Computed values

Compound & Symmetry & Case & observed & Method & Remark & Result \\
\hline
SrPd2Ga3 & P6/mmm & - & - & HSE06 & - & calculated energy gap 0.0 eV \\
Zr5W & C2/m & fixed Ta5W cell & - & PBEsol & - & lowest optical-branch frequency at the BZ center (negative for an imaginary mode) 51.54 1/cm \\
ordered Mg0.25Cd0.25Hg0.5S & Cm & - & - & r2SCAN & without LO-TO splitting & ω_max(Γ) 333 1/cm \\
Sc2SSe2 & C2/m & - & - & r2SCAN & without LO-TO splitting & ω_max(Γ) 323 1/cm \\
In3NbTe2 & I4/mmm & fixed In3SbTe2 cell & - & r2SCAN & - & calculated energy gap 0.0 eV \\
NbZr2C & Cmcm & (010) biaxial strain, ε = +3% & - & mBEEF & - & density of electronic states g(E) within roughly 0.2 eV on either side of the Fermi level 0.907 states/eV per atom \\
stannite Cu2CdSiTe4 & I-42m & - & - & HSE06 & - & maximum zone-centre vibrational frequency of the computational cell 367.4 1/cm \\
ordered Cd0.5Zn0.5Se0.75Te0.25 & Pm & [001], [010] shear strain component = +6.75% & - & LAK & - & calculated lowest direct bandgap 1.425 eV \\
Cd2Pb3S2Te3 & R3m & - & - & PET-OMAD-S+D3(BJ) (machine-learned potential) & - & formation energy from the elements -0.2 eV atom⁻¹ \\
In4SnS3 & I4/mmm & - & - & PET-MAD-S 1.6 (machine-learned potential) & - & isotropic shear modulus μ (Hill approximation) 17.10 GPa; modulus of elasticity (Hill average) 46.65 GPa; elastic constant C11 100.6 GPa; elastic constant C12 29.67 GPa; elastic constant C13 33.78 GPa; elastic constant C33 121.8 GPa \\
B-Ta2O5 & - & (001) biaxial strain, ε = -1.5% & unstrained Ta2O5 (phase not stated): refractive index 2.28 (at 400 nm) & HSE06+BSE & - & E_b^exc of the direct-exciton ground state 0.578 eV; E_opt (first bright exciton) 4.454 eV; refractive index at 589 nm including excitonic effects 2.402 \\
CsAg2YCl6 & R-3 & - & - & TM & - & average volume per atom 32 Å³ per atom \\
Sc2Se3 & Fddd & - & band gap 2.13 eV & PBEsol & - & calculated energy gap 0.4 eV \\
D019 WCo3 & P6_3/mmc & (10-10) biaxial strain, ε = +1.5% & - & EAM (force field) & - & lowest optical-branch frequency at the BZ center (negative for an imaginary mode) 82.05 1/cm \\
ScAl5N6 & P-4m2 & (110) biaxial strain, ε = +1.6% & - & r2SCAN & - & cell parameter a 3.139 Å; lattice parameter c 13.62 Å; crystal density 3.267 g/cc; ⟨d_NN⟩ 1.925 Å; shortest Al nearest-neighbour distance 1.910 Å; maximum distance from Al to its first-shell neighbors 1.913 Å \\
zircon-type LuVO4 & - & [001] axis strained uniaxially by +1.2% & unstrained LuVO4 (I41/amd): band gap 3.87 eV (luminescence excitation spectra) & DD-r2SCANH & - & calculated energy gap 5.4 eV \\
ordered In0.5Al0.5P0.5Sb0.5 & R3m & - & - & r2SCAN & - & average volume per atom 27 Å³ per atom \\
Pt2CuSi & P4/mmm & - & - & PBEsol & - & density of electronic states g(E) within roughly 0.2 eV on either side of the Fermi level 0.363 states/eV per atom; average band velocity magnitude at E_F 6.353 10⁵ m/s; isotropic shear modulus μ (Hill approximation) 43.52 GPa; modulus of elasticity (Hill average) 122.1 GPa; elastic constant C11 255.8 GPa; elastic constant C12 188.3 GPa \\
Ca2SSe & P4/mmm & +1.5% biaxial strain in the (001) plane, other dimensions held & - & r2SCAN0 & - & calculated lowest direct bandgap 4.260 eV \\
SrO4Br2 & Ccce & on the lattice of SrO4Cl2 & - & N12-SX & - & calculated energy gap 3.4 eV \\
CsSiS3 & P-1 & -1.5% uniaxial strain along [100] & - & PET-OMat-S (machine-learned potential) & - & average volume per atom 29 Å³ per atom \\
BeZnPb2SbPAs2 & P1 & - & - & PET-MAD-S 1.6 (machine-learned potential) & - & average volume per atom 26 Å³ per atom \\
TaV3Mo4 & Pmmm & - & - & r2SCAN+SOC & - & average volume per atom 15 Å³ per atom \\
SrLi2GeS2Se2 & C2 & - & - & r2SCAN & without LO-TO splitting & ω_max(Γ) 389 1/cm \\
V2W3 & R-3m & - & - & MACE-MPA-0 (machine-learned potential) & without LO-TO splitting & ω_max(Γ) 268 1/cm \\
LiNiP & P4/nmm & - & - & HISS & - & density of electronic states g(E) within roughly 0.2 eV on either side of the Fermi level 0.465 states/eV per atom \\
Na2PdC2 & P-3m1 & -3.6% uniaxial strain along [0001] & - & PET-MAD-S 1.6+D3(BJ) (machine-learned potential) & - & average volume per atom 17 Å³ per atom \\
MgRh5 & P-62m & fixed MgCu5 cell & - & HSE06 & - & density of electronic states g(E) within roughly 0.2 eV on either side of the Fermi level 0.492 states/eV per atom \\
Ti4TaIr3 & I4/mmm & - & - & r2SCAN & - & density of electronic states g(E) within roughly 0.2 eV on either side of the Fermi level 0.408 states/eV per atom \\
NbAgCu4 & F-43m & - & - & r2SCAN & without LO-TO splitting & ω_max(Γ) 355 1/cm \\
BiGeSbSe4 & R3m & - & - & r2SCAN+rVV10 & - & average volume per atom 27 Å³ per atom \\
Ag2UO4 & I4/mmm & - & - & r2SCAN+D3(BJ) & - & hole conductivity effective mass (directional harmonic mean) 1.157 m₀ \\